Calculated properties

Q: What does r2SCAN+D3(BJ) give for Hf substituting for Ti (HfTi) in 1T-titanium diselenide (25% Hf doping)?
A: The lattice constant a is 3.595 Å, the lattice constant c is 6.083 Å, the mean distance from the doped site to its 6 nearest neighbours is 2.632 Å and the change in volume per atom is 4.196 %.

Q: What does r2SCAN meta-GGA give for RuPd7 (Fm-3m)?
A: The lattice constant a is 7.777 Å.

Q: What does r2SCAN meta-GGA give for MnFe2Ni2 (P4/mmm)?
A: The lattice constant a is 2.608 Å, the lattice constant c is 17.36 Å, the density is 7.986 g/cm³, the mean distance to the nearest neighbour is 2.510 Å and the shortest distance between two atoms is 2.491 Å.

Q: What does r2SCAN meta-GGA give for Pb substituting for Na (PbNa) in ordered Cs0.5Rb0.5NaS (P4mm) (substituted fraction x = 1/8)?
A: The lattice constant a is 4.914 Å, the lattice constant c is 7.544 Å, the mean distance from the doped site to its 4 nearest neighbours is 3.023 Å and the change in volume per atom is 4.228 %.

Q: What does r2SCAN+D3(BJ) give for Sb2SeTe2 (P-1)?
A: The lattice constant a is 4.196 Å, the lattice constant b is 11.09 Å and the lattice constant c is 11.31 Å.

Q: What does r2SCAN meta-GGA give for Sc4H11F (Cm)?
A: The lattice constant a is 13.85 Å, the lattice constant b is 3.292 Å and the lattice constant c is 6.033 Å.

Q: What does r2SCAN meta-GGA give for In5AlP6 (C2)?
A: The lattice constant a is 13.03 Å, the lattice constant b is 5.832 Å and the lattice constant c is 8.245 Å.

Task: estimate the r2SCAN meta-GGA result for Ru substituting for Al (site 1 of 3) in TiAl2 (Cmmm) (6.25% Ru).
Answer: lattice constant a 3.905 Å, lattice constant b 12.02 Å, lattice constant c 3.983 Å, mean distance from the doped site to its 12 nearest neighbours 2.752 Å and change in volume per atom -0.872 %

Q: What does r2SCAN meta-GGA give for In2Al2NAs3 (Amm2)?
A: The lattice constant a is 4.013 Å, the lattice constant b is 7.856 Å, the lattice constant c is 11.05 Å, the density is 4.981 g/cm³, the mean distance to the nearest neighbour is 2.267 Å and the mean distance from As to its 4 nearest neighbours is 2.524 Å.

Q: What does r2SCAN meta-GGA give for fergusonite yttrium niobate (C2/c)?
A: The lattice constant a is 7.079 Å, the lattice constant b is 10.98 Å, the lattice constant c is 5.092 Å, the density is 5.527 g/cm³, the mean distance to the nearest neighbour is 1.953 Å and the β of the conventional cell is 131.7 °.
In experiments on it, a = 7.645, b = 10.999, c = 5.317 Å (structure refinement by Weitzel & Schröcke, on the paper's own axes) and the density is 5.52 g/cm³.

Task: estimate the r2SCAN meta-GGA result for Sr2ZrGeO6 (Fm-3m).
Answer: lattice constant a 7.925 Å

Task: estimate the r2SCAN meta-GGA result for Nb12MoAl3 (Pmmm).
Answer: lattice constant a 5.178 Å, lattice constant b 5.224 Å and lattice constant c 10.32 Å